Calculated properties

Task: estimate the WC result for orthorhombic Cu₂FeSiS₄ (No. 31) (up-up-down-down magnetic structure).
Answer: largest spin moment on one atom 2.992 μB
As measured, Cu2FeSiS4 (Pmn21) has an ordered moment of 2.9 μB (for Fe, give or take 0.1, at 2 K, by neutron diffraction, on a powder).

Task: estimate the r²SCAN result for tetragonal Cs₂AgPbBr₅Cl (No. 107).
Answer: volume 35.0 Å³/atom

Q: What does r2SCAN+SOC give for trirutile MgTa₂O₆ (uniaxial strain ∥ [110]: +3%)?
A: The mean electron mass is 1.76 m_e.

Q: What does HSE give for Ti (Fm-3m)?
A: The transverse speed of sound in a polycrystal is 3.532 km/s and the elastic Debye temperature is 453.4 K.
In experiments on Ti (P63/mmc), the transverse speed of sound is 3.12 km/s (at room temperature). In experiments on Ti (phase not stated), the Debye temperature is 420 K (mostly from low-temperature calorimetry).

Task: estimate the r2SCAN+rVV10 result for Sn4Zn4Te3Se5 (Cm).
Answer: energy of formation -0.40 eV/atom

Task: estimate the TASK result for triclinic Si₃H₁₀Cl₂N₂O₄ (No. 2) (remark: doubtful).
Answer: mean electron mass 1.45 m_e

Q: What does r2SCAN+SOC give for CaPb3Ge2O8 (C2) (+1% uniaxial strain along [010], other dimensions held)?
A: The mean electron mass is 1.25 m_e.

Q: What does LDA give for Ti2CuAl (Pmmm) (at 16 GPa)?
A: The density of states within about 0.2 eV of the Fermi level is 0.810 states/eV per atom.

Q: What does evGW0@r2SCAN give for tetragonal sodium zinc tin selenide (Na₂ZnSnSe₄) (No. 121)?
A: The calculated band gap is 2.98 eV.

Q: What does SevenNet-l3i5 (machine-learned potential) give for orthorhombic Ag₈In₂SnPbSb₄ (No. 65) (remark: without LO-TO splitting)?
A: The top optical phonon is 128 cm-1.

Task: estimate the rSCAN result for trigonal AgAuNiSn intermetallic (No. 156).
Answer: density of states within about 0.2 eV of the Fermi level 0.360 states/eV per atom and mean Fermi velocity 6.304 10⁵ m/s

Task: estimate the rev-vdW-DF2 result for trigonal vanadium platinum telluride (VPt₂Te₆) (No. 164).
Answer: density of states within about 0.2 eV of the Fermi level 0.517 states/eV per atom, spin polarisation near the Fermi level 65.22 % and largest spin moment on one atom 1.790 μB

Q: What does MACE-MPA-0 (machine-learned potential) give for Cd3SnSeTe3 (R3m)?
A: The bulk modulus is 44 GPa.

Task: estimate the GW (G0W0 from HSE06) result for orthorhombic magnesium tin selenide (Mg₂SnSe₄) (No. 36).
Answer: calculated band gap 1.10 eV

Task: estimate the r2SCAN+D3(BJ) result for Pd3TaTeSe7 (Pm) (+2.4% uniaxial strain along [001]).
Answer: volume 22.0 Å³/atom

Q: What does HSE06+D3 give for triclinic C₁₄H₄Br₁₀ (No. 2)?
A: The calculated band gap is 3.72 eV.